formula & space group & case & method & remark & top zone-centre optical mode [cm-1] & observed \\
\hline
Al7P3As4 & C2 & - & SevenNet-l3i5 (machine-learned potential) & without LO-TO splitting & 412 & - \\
platinum diarsenide & C2/c & - & PBE & without LO-TO splitting & 280 & - \\
ordered Nb0.25Ta0.75Si & Pmmm & - & PET-OMat-S (machine-learned potential) & without LO-TO splitting & 388 & - \\
Pb3GeO5 & I4/mcm & - & SevenNet-l3i5 (machine-learned potential) & without LO-TO splitting & 699 & - \\
fluorite-type CuAl2 & Fm-3m & 10 GPa & PBE+D3 & without LO-TO splitting & 337 & - \\
TiSnPb2O6 & P21/c & - & SevenNet-0+D3(BJ) (machine-learned potential) & without LO-TO splitting & 746 & - \\
WNbCN & Pmm2 & -4.5% (010) biaxial strain, out-of-plane dimension fixed & PBEsol & without LO-TO splitting & 778 & - \\
MgZnNF & P3m1 & - & PBE & without LO-TO splitting & 623 & - \\
cubic perovskite barium zirconate & - & - & PBE & without LO-TO splitting & 476 & highest zone-centre phonon 516 cm⁻¹ (cubic perovskite, single crystal, infrared reflectivity with Kramers-Kronig analysis) \\
ordered AlAs0.25P0.75 & P-43m & +1.5% (111) biaxial strain, out-of-plane dimension fixed & PBEsol & without LO-TO splitting & 411 & - \\
In2AlGa3N6 & P31m & - & PBEsol & without LO-TO splitting & 722 & - \\
MnSi & Pm-3m & - & PBE & without LO-TO splitting & 340 & MnSi (P213): highest zone-centre phonon 452 cm⁻¹ (single crystal, 17 K, Raman scattering) \\
wurtzite InSb & P63mc & +2% biaxial strain in the (0001) plane & LDA & without LO-TO splitting & 172 & unstrained InSb (zincblende, F-43m): highest zone-centre phonon 179.6 cm⁻¹ (300 K, polarized micro-Raman) \\
GeSi2 & I-4m2 & +1% [001] uniaxial strain & GFN1-xTB (tight binding) & without LO-TO splitting & 430 & - \\
ordered Mg0.5Zn0.5O & R3m & - & PBE & without LO-TO splitting & 528 & - \\
tin selenide & - & 2D form & PW91 & without LO-TO splitting & 195 & - \\